We ran DFT-PBE on ScGa2AlN4 (P-42m) and found that its density is 4.554 g/cm³, its mean distance to the nearest neighbour is 1.958 Å, its lattice constant a is 4.625 Å, its lattice constant c is 4.558 Å and its mean distance from the Sc site to its 4 nearest neighbours is 2.073 Å.
When AgInSe2 (I4_1/amd) is calculated with DFT-PBEsol, the density is 7.266 g/cm³, the mean distance to the nearest neighbour is 2.774 Å, the lattice constant a is 5.548 Å, the lattice constant c is 11.30 Å and the shortest distance from Ag to another atom is 2.774 Å. In experiments on AgInSe2 (chalcopyrite, I-42d), the density is 5.81 g/cm³ (X-ray).
We ran DFT-r2SCAN on W2Pt (Fm-3m) and found that its density is 16.86 g/cm³, its mean distance to the nearest neighbour is 2.621 Å, its lattice constant a is 6.052 Å and its mean distance from the Pt site to its 8 nearest neighbours is 2.621 Å.
When Ga3B3N5As (Cm) is calculated with DFT-PBEsol, the density is 4.800 g/cm³, the mean distance to the nearest neighbour is 1.642 Å, the lattice constant a is 13.06 Å, the lattice constant b is 2.973 Å, the lattice constant c is 7.095 Å and the β of the conventional cell is 103.9 °.
When TaW2Si6 (C222) is calculated with DFT-PBE, the density is 9.464 g/cm³, the mean distance to the nearest neighbour is 2.563 Å, the lattice constant a is 4.715 Å, the lattice constant b is 8.108 Å, the lattice constant c is 6.583 Å and the mean distance from the W site to its 10 nearest neighbours is 2.662 Å.
We ran PBE+D3(BJ) on NaH2N (P42/ncm) and found that its density is 1.759 g/cm³, its mean distance to the nearest neighbour is 1.388 Å, its lattice constant a is 4.311 Å, its lattice constant c is 7.928 Å and its mean distance from the Na site to its 8 nearest neighbours is 2.467 Å. Experimentally, NaH2N (Fddd) has a density of 1.39 g/cm³ (298 K).
We ran DFT-PBEsol on NaCl-type LuN (+1.6% biaxial strain in the (001) plane) and found that its density is 11.80 g/cm³, its mean distance to the nearest neighbour is 2.334 Å, its shortest distance from N to its first shell of neighbours is 2.334 Å, its longest distance from N to its first shell of neighbours is 2.387 Å and its strain normal to the (001) plane is -0.636 %. In the lab, unstrained LuN (NaCl type, Fm-3m) shows a density of 11.59 g/cm³.
We ran DFT-PBEsol on B2 TiRu (Pm-3m) (+1.6% biaxial strain in the (110) plane) and found that its density is 8.602 g/cm³, its mean distance to the nearest neighbour is 2.627 Å, its shortest distance from Ti to its first shell of neighbours is 2.627 Å, its longest distance from Ti to its first shell of neighbours is 2.680 Å and its strain normal to the (110) plane is -1.450 %.
When La2TiNiO6 (P4/mmm) is calculated with DFT-PBEsol, the density is 6.923 g/cm³, the mean distance to the nearest neighbour is 2.063 Å, the lattice constant a is 3.871 Å, the lattice constant c is 7.688 Å and the mean distance from the Ni site to its 6 nearest neighbours is 1.936 Å.
When half-Heusler ScNiSb is calculated with DFT-PBEsol, the density is 6.823 g/cm³, the mean distance to the nearest neighbour is 2.612 Å, the lattice constant a is 6.032 Å and the mean distance from the Sc site to its 4 nearest neighbours is 2.612 Å. Experiment gives it a = 6.076 Å (half-Heusler, MgAgAs type, 300 K, powder X-ray diffraction).
When ZrMo3N4 (Cmmm) is calculated with DFT-PBE, the density is 8.530 g/cm³, the mean distance to the nearest neighbour is 2.162 Å, the lattice constant a is 5.779 Å, the lattice constant b is 8.686 Å, the lattice constant c is 3.375 Å and the mean distance from the Mo site to its 6 nearest neighbours is 2.192 Å.
When Ru2NiAl3 (Pmmm) is calculated with DFT-PBE, the density is 7.223 g/cm³, the mean distance to the nearest neighbour is 2.541 Å, the lattice constant a is 3.033 Å, the lattice constant b is 4.150 Å, the lattice constant c is 12.48 Å and the mean distance from the Ni site to its 8 nearest neighbours is 2.572 Å.
We ran DFT-PBE on HfGeSiO6 (P2) and found that its density is 3.708 g/cm³, its mean distance to the nearest neighbour is 1.715 Å, its lattice constant a is 5.387 Å, its lattice constant b is 6.173 Å, its lattice constant c is 5.686 Å and its β of the conventional cell is 117.3 °.
We ran DFT-r2SCAN on In2AuSb3 (Imm2) and found that its density is 6.641 g/cm³, its mean distance to the nearest neighbour is 2.724 Å, its lattice constant a is 4.643 Å, its lattice constant b is 14.10 Å, its lattice constant c is 6.051 Å and its mean distance from the Au site to its 4 nearest neighbours is 2.661 Å.
We ran DFT-PBE on CaCu5 (P6/mmm) and found that its density is 6.427 g/cm³, its mean distance to the nearest neighbour is 2.586 Å, its lattice constant a is 5.131 Å, its lattice constant c is 4.055 Å and its mean distance from the Cu site to its first shell of neighbours is 2.529 Å. In experiments on it, a = 5.09, c = 4.09 Å (CaCu5 type).
When MgCdHgS3 (P3m1) is calculated with DFT-PBEsol, the density is 4.945 g/cm³, the mean distance to the nearest neighbour is 2.490 Å, the lattice constant a is 4.105 Å, the lattice constant c is 9.975 Å and the mean distance from the S site to its 4 nearest neighbours is 2.508 Å.
When WO3 (Pm-3m) (-1% biaxial strain in the (110) plane) is calculated with DFT-PBE, the density is 6.914 g/cm³, the mean distance to the nearest neighbour is 1.907 Å, the shortest distance from W to its first shell of neighbours is 1.898 Å, the longest distance from W to its first shell of neighbours is 1.915 Å and the strain normal to the (110) plane is 0.771 %. In the lab, unstrained WO3 (P21/c) shows a density of 7.16 g/cm³ (specific gravity).
When SnSiO4 (C222_1) is calculated with DFT-PBE, the density is 3.333 g/cm³, the mean distance to the nearest neighbour is 1.692 Å, the lattice constant a is 7.442 Å, the lattice constant b is 7.450 Å, the lattice constant c is 7.577 Å and the mean distance from the Sn site to its 4 nearest neighbours is 1.955 Å.
We ran DFT-PBE on TaVSe5 (Pm) and found that its density is 4.339 g/cm³, its mean distance to the nearest neighbour is 2.314 Å, its lattice constant a is 7.265 Å, its lattice constant b is 3.917 Å, its lattice constant c is 9.050 Å and its β of the conventional cell is 111.4 °.
When AuCu2Br3 (P3m1) is calculated with DFT-PBEsol, the density is 6.628 g/cm³, the mean distance to the nearest neighbour is 2.411 Å, the lattice constant a is 3.955 Å, the lattice constant c is 20.86 Å and the mean distance from the Br site to its first shell of neighbours is 2.433 Å.
When cubic BaTiO3 is calculated with DFT-PBE, the density is 5.964 g/cm³, the mean distance to the nearest neighbour is 2.176 Å, the lattice constant a is 4.019 Å and the mean distance from the Ba site to its 12 nearest neighbours is 2.842 Å. In the lab, it shows a density of 6 g/cm³ (cubic perovskite, approximate) and a = 4.012 Å (cubic perovskite, above 200 C).
When TiSSe (P3m1) is calculated with PBE+D3(BJ), the density is 4.559 g/cm³, the mean distance to the nearest neighbour is 2.451 Å, the lattice constant a is 3.417 Å, the lattice constant c is 5.723 Å and the mean distance from the Ti site to its 6 nearest neighbours is 2.477 Å.
We ran DFT-PBE on Ba2TiRuO6 (P4/mmm) and found that its density is 6.594 g/cm³, its mean distance to the nearest neighbour is 2.166 Å, its lattice constant a is 5.736 Å, its lattice constant c is 3.977 Å and its mean distance from the Ba site to its 12 nearest neighbours is 2.850 Å.
When rocksalt ScN is calculated with DFT-PBE, the density is 4.267 g/cm³, the mean distance to the nearest neighbour is 2.255 Å, the lattice constant a is 4.511 Å and the mean distance from the Sc site to its 6 nearest neighbours is 2.255 Å. Experiment gives it a density of 4.21 g/cm³ (cubic, theoretical (fully dense) density) and a = 4.502 Å (rocksalt).